{"formula": "orthorhombic Cu2Te", "sg": "Cmcm", "case": "+2% biaxial strain in the (010) plane", "xc": "r2SCAN+D3(BJ)", "D(E) averaged from about 0.2 eV below to about 0.2 eV above E_F [states/eV per atom]": 0.398, "E(ε) − E(0) [meV atom⁻¹]": 2.280, "⟨σ_∥⟩ (tension positive) [GPa]": 0.862}
{"formula": "orthorhombic ordered CaAl1.5Ga2.5", "sg": "Amm2", "case": "+3% biaxial strain in the (010) plane, other dimensions held", "xc": "optPBE-vdW", "D(E) averaged from about 0.2 eV below to about 0.2 eV above E_F [states/eV per atom]": 0.253, "E(ε) − E(0) [meV atom⁻¹]": 13.23, "⟨σ_∥⟩ (tension positive) [GPa]": 3.258}
{"formula": "LaNiAs2", "sg": "P4/nmm", "case": "-1% biaxial strain in the (001) plane", "xc": "SCAN+rVV10", "D(E) averaged from about 0.2 eV below to about 0.2 eV above E_F [states/eV per atom]": 0.699}
{"formula": "orthorhombic Nb2CoAl3", "sg": "Cmmm", "xc": "r²SCAN", "D(E) averaged from about 0.2 eV below to about 0.2 eV above E_F [states/eV per atom]": 0.478, "degree of spin polarisation around E_F [%]": -18.12, "largest on-site spin moment [μB]": 1.709}
{"formula": "NiAs-type IrSn", "case": "+1.5% biaxial strain in the (11-20) plane, other dimensions held", "xc": "LDA (VWN)", "D(E) averaged from about 0.2 eV below to about 0.2 eV above E_F [states/eV per atom]": 0.410, "⟨v_F⟩ [10⁵ m/s]": 7.430}
{"formula": "rhombohedral Fe2Co2Pd3", "sg": "R3m", "case": "+1.6% biaxial strain in the (0001) plane", "xc": "PBEsol", "D(E) averaged from about 0.2 eV below to about 0.2 eV above E_F [states/eV per atom]": 1.036, "degree of spin polarisation around E_F [%]": -65.19, "largest on-site spin moment [μB]": 2.875, "E(ε) − E(0) [meV atom⁻¹]": 4.143, "⟨σ_∥⟩ (tension positive) [GPa]": 3.295}
{"formula": "antiperovskite Co4N", "case": "+2% uniaxial strain along [001], other dimensions held", "xc": "AM05+SOC", "D(E) averaged from about 0.2 eV below to about 0.2 eV above E_F [states/eV per atom]": 1.373, "largest on-site spin moment [μB]": 1.904, "maximum absolute m_orb over all atomic sites [μB]": 0.150, "expt.": "Co4N (Pm-3m): ordered moment = 1.75 μB (film, for Co, 17 K, polarised neutron reflectivity at 0.5 T)"}
{"formula": "tetragonal Nb2Al", "sg": "I4/mmm", "xc": "PBEsol", "D(E) averaged from about 0.2 eV below to about 0.2 eV above E_F [states/eV per atom]": 1.043, "⟨v_F⟩ [10⁵ m/s]": 2.856, "Hill shear modulus [GPa]": 56.08, "Hill-averaged Young's modulus [GPa]": 150.7, "C11 [GPa]": 225.5, "C12 [GPa]": 146.8}